First-principles data

intermetallic La5Ni6Ga11 [#65] / DFT-PBE / highest spin magnetic moment among all atomic sites: 0.000 μB
layered lithium chromium oxide [#166] / DFT (LDA) (remark: not the ground state) / highest spin magnetic moment among all atomic sites: 2.384 μB [observed: ordered moment = 2.68 μB (for Cr, give or take 0.13)]
sodium manganese fluoride Na2MnF6 [#225] / DFT-PBEsol / highest spin magnetic moment among all atomic sites: 2.690 μB
cubic perovskite RbMnF3 [Pm-3m], on the lattice of RbVF3 / DFT-PBEsol / highest spin magnetic moment among all atomic sites: 4.048 μB
KV2MoO8 [C2/m] / DFT (r2SCAN) / highest spin magnetic moment among all atomic sites: 0.560 μB
mercury vanadium fluoride HgVF6 [#132] / DFT (r2SCAN) / highest spin magnetic moment among all atomic sites: 0.960 μB
Na6MnCl8 [Fm-3m] / PBE+U / highest spin magnetic moment among all atomic sites: 4.653 μB
Cs6NiCdO2 [P-6m2], -1.5% biaxial strain in the (10-10) plane, other dimensions held / DFT-PBE / highest spin magnetic moment among all atomic sites: 0.753 μB / avg. in-plane stress (+ = tension): -0.247 GPa
barium vanadium niobium oxide Ba2VNbO6 [#123], +1.5% uniaxial strain along [001] / DFT-PBEsol (remark: doubtful) / highest spin magnetic moment among all atomic sites: 1.402 μB
MnNaSiO4 [#62] / PBE+U / highest spin magnetic moment among all atomic sites: 3.900 μB
sodium titanium manganese oxide NaTi6Mn2O13 [#148] / PBE+U / highest spin magnetic moment among all atomic sites: 4.560 μB
molybdenum dioxide [#225] / DFT (r2SCAN) / highest spin magnetic moment among all atomic sites: 1.308 μB
vanadium titanium niobium oxide VTiNbO6 [#8] / DFT-PBE / highest spin magnetic moment among all atomic sites: 1.630 μB
bismuth iron aluminum oxide Bi2FeAlO6 [#146], +1.6% biaxial strain in the (11-20) plane / DFT-PBE / highest spin magnetic moment among all atomic sites: 3.923 μB / strain energy: 2.755 meV per atom / avg. in-plane stress (+ = tension): 2.366 GPa
lead chromium oxide PbCrO3 [#221] / hybrid DFT (HSE06) (remark: not the ground state) / highest spin magnetic moment among all atomic sites: 2.428 μB [observed: ordered moment = 1.9 μB (for Cr, neutron diffraction)]
post-spinel Mn2NaO4 / DFT (r2SCAN) / highest spin magnetic moment among all atomic sites: 3.700 μB